Q: What does HSE06 hybrid DFT give for hexagonal CuGeLa3Se7 in P63 (on the r2SCAN+rVV10 structure)?
A: The computed least direct gap is 2.21 eV.
Measurements on CuGeLa3Se7 (P63) find a band gap of 2.0 eV (hexagonal, approximate value).

Q: What does rev-vdW-DF2 give for brucite (magnesium dihydroxide)?
A: The volume is 8.1 Å³/atom.
As measured, it has a volume of 8.20 Å³/atom (diffraction).

Q: What does RPBE give for cubic Fe2SnV in Fm-3m?
A: The lattice constant a is 6.078 Å.
In the lab, it shows a = 5.959 Å (diffraction).

Task: estimate the r2SCAN meta-GGA result for orthorhombic strontium metaplumbate.
Answer: energy of formation -1.93 eV/atom
Experimentally, SrPbO3 (Pnma) has a formation enthalpy of -949.4 kJ/mol, or -1.968 eV/atom (powder, 298.15 K, isoperibol solution calorimetry in 6M HCl).

Q: What does optB86b-vdW give for LaB4 in P4/mbm?
A: The volume is 11.1 Å³/atom.
In experiments on LaB4 (P4/mbm), the volume is 11.21 Å³/atom (diffraction).

Task: estimate the r²SCAN0 result for orthorhombic GeP4Rb4Se12 in Pca21.
Answer: computed least direct gap 3.37 eV

Q: What does rev-vdW-DF2 give for orthorhombic ISSc in Pmmn?
A: The lattice constant a is 3.890 Å, the lattice constant b is 5.070 Å and the lattice constant c is 8.882 Å.

Q: What does r²SCANh give for alpha-thorium dicarbide in C2/c?
A: The volume is 15.6 Å³/atom.
In experiments on it, the volume is 14.69 Å³/atom (diffraction).

Q: What does vdW-DF-cx give for CdI2-type VCl2 in P-3m1 (remark: in its own antiferromagnetic order)?
A: The net moment is 0.00 μB/atom.

Task: estimate the HSE06 hybrid DFT result for Sr2CuO2Cl2 in I4/mmm (on the r2SCAN+rVV10 structure) (remark: on the structure from r²SCAN+rVV10, of the electrons alone, at long wavelengths).
Answer: refractive index 1.94 and birefringence 0.135

Q: What does r2SCAN meta-GGA give for monoclinic AsK3Se11Ta2 in Cc?
A: The energy of formation is -0.85 eV/atom.

Q: What does MS2 give for Ca5(PO4)3F in P63/m?
A: The isotropic shear modulus is 44.2 GPa, the isotropic Young's modulus is 114 GPa, the isotropic Poisson's ratio is 0.292, the elastic constant C11 is 149 GPa, the elastic constant C12 is 46.2 GPa and the elastic constant C13 is 64.9 GPa.
In the lab, Ca5(PO4)3F (P63/m) shows a shear modulus of 46.4 GPa (fluorapatite, mineral, ultrasonic), a Young's modulus of 119 GPa (ceramic), a Poisson's ratio of 0.27 (fluorapatite, isotropic polycrystalline average), a C11 of 143.4 GPa (fluorapatite, sonic velocity), a C12 of 44.5 GPa (fluorapatite, single crystal, 298 K) and a C13 of 63.11 GPa (ultrasonic).

Q: What does BEEF-vdW give for C40 VSi2 in P6422?
A: The lattice constant a is 4.553 Å and the lattice constant c is 6.358 Å.
Experimentally, it has a = 4.562 Å (hexagonal).

Q: What does optB86b-vdW give for hexagonal LaOs2 in P63/mmc?
A: The spin moment of Os is 0.00 μB.

Q: What does r2SCAN meta-GGA give for orthorhombic BaV2O6·H2O in P212121?
A: The volume is 13.6 Å³/atom.

Q: What does vdW-DF3-opt2 give for rutile FeF2 in P42/mnm?
A: The isotropic shear modulus is 31.4 GPa, the isotropic Young's modulus is 85.6 GPa, the isotropic Poisson's ratio is 0.363, the elastic constant C11 is 117 GPa, the elastic constant C12 is 95.8 GPa and the elastic constant C13 is 88.1 GPa.
When FeF2 (P42/mnm) is measured, the C11 is 121.1 GPa (298 K), the C12 is 98.7 GPa (at 1.5 K) and the C13 is 93.04 GPa (1.5 K).

Task: estimate the r²SCAN with independent particles and HSE06's gap result for hexagonal CaO11Ta4 in P6322 (on the r2SCAN structure).
Answer: electronic permittivity 4.34

Task: estimate the HSEsol result for B11 AgTi in P4/nmm.
Answer: lattice constant a 2.874 Å and lattice constant c 8.066 Å
In experiments on AgTi (P4/nmm), a = 4.11 Å (tP4).

Q: What does PET-OMATPES (a learned potential that was trained on r²SCAN), at its own relaxed structure and not DFT's give for LiBH4 in Pnma?
A: The volume is 8.4 Å³/atom.

Q: What does BLYP give for triclinic Au2K2S4Sn in P-1?
A: The energy of formation is -0.81 eV/atom.

Q: What does vdW-DF2 give for tetragonal GdRh2Si2 in I4/mmm?
A: The energy of formation is -0.88 eV/atom.

Task: estimate the LAK result for α-dysprosium sesquisulfide.
Answer: volume 22.2 Å³/atom
As measured, Dy2S3 (Pnma) has a volume of 21.40 Å³/atom (diffraction).

Task: estimate the r²SCAN0 result for orthorhombic elemental iodine (remark: of the electrons alone, at long wavelengths).
Answer: refractive index 2.38 and birefringence 1.35
As measured, it has a refractive index of 3.34 (at 1800 nm).

Task: estimate the r²SCAN0 result for gray As in R-3m (remark: it relaxed far from the starting structure).
Answer: computed band gap 1.89 eV
When As (amorphous) is measured, the band gap is 1.18 eV (300 K).

Q: What does PBEsol, Reuss's bound at 300 K, on the crystal relaxed again in that give for matlockite-type BaClF in P4/nmm?
A: The bulk modulus is 43 GPa.
In experiments on it, the bulk modulus is 44 GPa (single crystal, 298 K, ultrasonic pulse echo and Brillouin scattering).

Q: What does vdW-DF3-opt2 give for ErVO4 in I41/amd?
A: The lattice constant a is 7.073 Å and the lattice constant c is 6.240 Å.
Measurements on ErVO4 (I41/amd) find a = 7.098, c = 6.272 Å (diffraction).

Q: What does B3LYP give for cubic rubidium hexabromostannate(IV)?
A: The computed least direct gap is 2.69 eV.

Task: estimate the PBE+U result for NiNb2O6 in Pbcn.
Answer: net moment 0.22 μB/atom

Q: What does vdW-DF3-opt2 give for hcp Gd in P63/mmc?
A: The isotropic shear modulus is 23.3 GPa, the isotropic Young's modulus is 57.8 GPa, the isotropic Poisson's ratio is 0.241, the elastic constant C11 is 72.3 GPa, the elastic constant C12 is 25.0 GPa and the elastic constant C13 is 16.4 GPa.
As measured, it has a shear modulus of 22.1 GPa (polycrystal, 298 K), a Young's modulus of 54.6 GPa (single crystal, Hill average of measured single-crystal constants), a Poisson's ratio of 0.259 (α, 298 K), a C11 of 66.67 GPa (hexagonal, single crystal, 298 K), a C12 of 24.99 GPa (hexagonal, single crystal, 298 K) and a C13 of 21.3 GPa (α, hcp, single crystal, 298 K, adiabatic).

Task: estimate the DFT (PBEsol) result for cubic perovskite calcium zirconium oxide.
Answer: energy of formation -3.19 eV/atom
As measured, CaZrO3 (Pnma) has a formation enthalpy of -1765.2 kJ/mol (298 K).

Q: What does BLYP give for rock-salt LaTe in Fm-3m?
A: The energy of formation is -1.60 eV/atom.
As measured, LaTe (Fm-3m) has a formation enthalpy of -279.2 kJ/mol (298 K, Knudsen effusion mass spectrometry).

Task: estimate the r²SCAN0 result for orthorhombic cerium monosilicide in Pnma.
Answer: lattice constant a 8.290 Å, lattice constant b 3.999 Å and lattice constant c 5.998 Å
Experimentally, CeSi (Pnma) has a = 8.3, b = 3.955, c = 5.952 Å (diffraction, on the paper's own axes).